Computed values

Task: estimate the PBE+D3 result for Sb4O3S3 (C2).
Answer: ΔH_f -0.62 eV atom⁻¹

Task: estimate the r²SCAN result for V4C (Pm-3m) (remark: doubtful: it includes the strain energy of another functional's geometry).
Answer: ΔH_f -0.16 eV atom⁻¹

Q: What does PET-OMat-S (machine-learned potential) give for GaNiRuTi (P4mm)?
A: The ΔH_f is -0.53 eV atom⁻¹.

Task: estimate the PET-MAD-S 1.6 (machine-learned potential) result for Sc2GaAlN4 (I4/mmm).
Answer: ΔH_f -1.45 eV atom⁻¹

Q: What does GGA-PBEsol give for Ru3W (P63/mmc)?
A: The ΔH_f is -0.06 eV atom⁻¹.

Task: estimate the GGA-PBE result for SnGeSi2O8 (Pm) (remark: doubtful: it includes the strain energy of another functional's geometry).
Answer: ΔH_f -2.02 eV atom⁻¹

Q: What does rVV10 give for Sn3PbSeS3 (Immm) (remark: doubtful: it includes the strain energy of another functional's geometry)?
A: The ΔH_f is -0.57 eV atom⁻¹.

Task: estimate the GGA-PBEsol result for ZrHf5C6 (C2/m) (remark: doubtful: it includes the strain energy of another functional's geometry).
Answer: ΔH_f -0.99 eV atom⁻¹

Task: estimate the r2SCAN+D3(BJ) result for AlGa2BP4 (Pmm2).
Answer: ΔH_f 0.11 eV atom⁻¹

Task: estimate the r²SCAN result for Sn3Si4C3Ge4 (R3m) (remark: doubtful: it includes the strain energy of another functional's geometry).
Answer: ΔH_f 0.43 eV atom⁻¹

Q: What does LDA give for NaSbO3 (R3c)?
A: The ΔH_f is -1.82 eV atom⁻¹.

Q: What does GGA-PBEsol give for Zn3CdMg2O6 (P3m1) (remark: doubtful: it includes the strain energy of another functional's geometry)?
A: The ΔH_f is -1.76 eV atom⁻¹.

Q: What does MACE-MPA-0 (machine-learned potential) give for PbHg2Zn2S5 (Imm2)?
A: The ΔH_f is -0.42 eV atom⁻¹.

Task: estimate the GGA-PBEsol result for WRuN2 (P3m1) (remark: doubtful: it includes the strain energy of another functional's geometry).
Answer: ΔH_f 0.04 eV atom⁻¹

Q: What does GGA-PBEsol give for Li2Ca (Fd-3m)?
A: The ΔH_f is -0.02 eV atom⁻¹.
In the lab, Li2Ca (P63/mmc) shows a formation enthalpy of -8.099 kJ/mol (solution calorimetry in liquid Al).

Task: estimate the PBE+U result for Mn5LiF12 (Cmmm).
Answer: ΔH_f -2.95 eV atom⁻¹

Task: estimate the GGA-PBE result for KCrS2 (R-3m).
Answer: ΔH_f -0.94 eV atom⁻¹

Q: What does r²SCAN give for Bi2Sn3 (P-3m1) (remark: doubtful: it includes the strain energy of another functional's geometry)?
A: The ΔH_f is 0.22 eV atom⁻¹.

Q: What does GGA-PBE give for Fe6NdSi6 (P6/mmm)?
A: The ΔH_f is -0.41 eV atom⁻¹.

Task: estimate the MACE-MPA-0+D3(BJ) (machine-learned potential) result for In2Sc2YN5 (Immm).
Answer: ΔH_f -1.15 eV atom⁻¹

Task: estimate the PET-OMat-S (machine-learned potential) result for TlZn2Mn3 (P4/mmm).
Answer: ΔH_f 0.22 eV atom⁻¹

Task: estimate the LAK result for W2NbTaSi8 (Cmmm) (Cmmm ordering, 50% unlike pairs) (remark: doubtful: it includes the strain energy of another functional's geometry).
Answer: ΔH_f -0.25 eV atom⁻¹

Q: What does SevenNet-l3i5 (machine-learned potential) give for orthorhombic lanthanum orthotantalate?
A: The ΔH_f is -3.24 eV atom⁻¹.

Q: What does GGA-PBE give for MnGa2Si (Fm-3m) (remark: not the ground state)?
A: The ΔH_f is 0.36 eV atom⁻¹.

Task: estimate the PBE+U result for YMnO3 (P63cm).
Answer: ΔH_f -3.07 eV atom⁻¹

Task: estimate the SevenNet-0 (machine-learned potential) result for alpha-PbO2-type tin(IV) oxide (Pbcn).
Answer: ΔH_f -1.67 eV atom⁻¹
Measurements on SnO2 (tetragonal, P42/mnm) find a formation enthalpy of -580.7 kJ/mol (298 K).

Q: What does LDA give for a nanosheet of MoReS4?
A: The ΔH_f is -0.81 eV atom⁻¹.

Q: What does GGA-PBEsol give for TiWO5 (Amm2)?
A: The ΔH_f is -2.51 eV atom⁻¹.

Q: What does GGA-PBEsol give for HgSnSe2 (P-4m2)?
A: The ΔH_f is -0.12 eV atom⁻¹.

Task: estimate the MACE-MPA-0 (machine-learned potential) result for Ni3Pd3GeSi2 (Pm).
Answer: ΔH_f -0.54 eV atom⁻¹

Q: What does PET-OMat-S (machine-learned potential) give for IrPdGeSi (Pmn21)?
A: The ΔH_f is -0.52 eV atom⁻¹.

Q: What does SCAN give for CaOsO2S (P4/mmm) (remark: doubtful: it includes the strain energy of another functional's geometry)?
A: The ΔH_f is -1.32 eV atom⁻¹.